| formula | symmetry | case | measured | functional | remark | result |
|---|---|---|---|---|---|---|
| Lu2Rh5B4 | No. 69 | - | - | HISS+SOC | - | density of states within about 0.4 eV of the Fermi level 0.217 states/eV per atom |
| FeNi5B6 | Amm2 | - | - | LDA | - | density of states within about 0.4 eV of the Fermi level 0.384 states/eV per atom; spin polarisation near the Fermi level -10.28 %; largest spin moment on one atom 0.932 μB |
| CoNi | No. 164 | (10-11) facet, 6.2 Å slab | - | PET-OMat-S (machine-learned potential) | - | surface energy 2.63 J/m² |
| Sc2Te3 | No. 12 | (010) facet, 12.2 Å slab | - | HSEsol | - | ionization potential 5.39 eV |
| WPd3 | No. 139 | Li on the Pd site (site 2 of 2), doped with 6.67% lithium | - | LDA | - | density of states within about 0.4 eV of the Fermi level 0.692 states/eV per atom |
| Ag2PbMnCl6 | R-3 | (10-10) surface, 7.7 Å film | - | r2SCAN | doubtful: the result may have an error that comes from the set-up or the analysis | largest spin moment on one atom 4.488 μB |
| RhNi3Al4 | No. 123 | (110) facet, 6.1 Å slab | - | r²SCAN+rVV10 | - | density of states within about 0.2 eV of the Fermi level 0.518 states/eV per atom |
| SrGa2Se2Te2 | No. 66 | neutral Sr-on-Te antisite, supercell of 28 atoms | - | HISS | doubtful | calculated widest gap near the Fermi level 0.733 eV |
| CuAlI4 | No. 82 | - | - | DD-RSH-CAM | - | calculated widest gap near the Fermi level 5.358 eV; calculated gap between filled and empty levels 5.358 eV |
| ScAuIn | No. 187 | - | - | HSE06 | - | density of states within about 0.2 eV of the Fermi level 0.572 states/eV per atom; mean Fermi velocity 5.316 10⁵ m/s |
| NaTl2AlF6 | No. 225 | - | - | HSE06 | - | mean electron mass 0.48 electron masses |
| HfPdSi | No. 62 | - | a = 6.57, b = 3.874, c = 7.565 Å (diffraction, on the paper's own axes) | r2SCAN | - | lattice constant a 6.580 Å; lattice constant b 3.861 Å; lattice constant c 7.568 Å |
| WCoPt2 | No. 139 | (100) facet, 3.8 Å slab | - | PBEsol | - | net moment 0.23 μB per atom |
| SiO2 | No. 229 | neutral O monovacancy (site 1 of 2), supercell of 24 atoms | undoped SiO2 (phase not stated): band gap 9.0 eV (300 K) | HSE06 | - | calculated widest gap near the Fermi level 6.664 eV; calculated gap between filled and empty levels 6.664 eV |
| La4Cd2Zn2SbP3O4 | No. 42 | - | - | PBEsol | - | density 6.438 g/cm³; mean distance to the nearest neighbour 2.486 Å; lattice constant a 8.238 Å; lattice constant b 8.239 Å; lattice constant c 18.09 Å; mean distance from Sb to its 4 nearest neighbours 2.770 Å |
| BeGeSb2 | I-42d | Si substituting for Ge, 1 in 10 | - | CAM-B3LYP | - | calculated widest gap near the Fermi level 2.938 eV; calculated gap between filled and empty levels 2.938 eV |
| CuCoSnS4 | No. 74 | Fe on the Co site, 1 of 4 replaced | - | DD-r²SCANH | - | calculated widest gap near the Fermi level 1.049 eV; calculated gap between filled and empty levels 1.049 eV; net spin moment of the cell 1 μB; largest spin moment on one atom 1.216 μB |
| Sr2Ti2O5 | P4/mmm | neutral C interstitial, 36-atom cell, from the pure elements | - | HSE06 | doubtful: it includes the strain energy of another functional's geometry | defect formation energy 0.55 eV |
| CaZn2Bi2 | P-3m1 | (10-11) surface, 3.5 Å film | - | r2SCAN | - | electron affinity 3.51 eV |
| Mg2LaPt | No. 63 | - | - | PET-OMAD-S (machine-learned potential) | - | volume 23.0 Å³ per atom |
| Gd2Ge2O7 | No. 1 | Sn on the Ge site (site 4 of 4), 1 of 8 replaced | - | HISS | - | calculated widest gap near the Fermi level 5.970 eV; calculated gap between filled and empty levels 5.970 eV; net spin moment of the cell 56 μB; largest spin moment on one atom 6.945 μB |
| La2Ni3Zn5 | No. 115 | - | - | HISS | - | density of states within about 0.4 eV of the Fermi level 0.410 states/eV per atom |
| MnIr3 | No. 221 | neutral Ir monovacancy, in the iridium-rich limit, using a cell of 32 atoms | - | PET-OMat-S (machine-learned potential) | - | defect formation energy 2.23 eV |
| BeCd4Te5 | No. 8 | Se on the Te site (next to 1 Be), 1 of 15 replaced | - | r2SCAN | - | substitution energy -0.45 eV |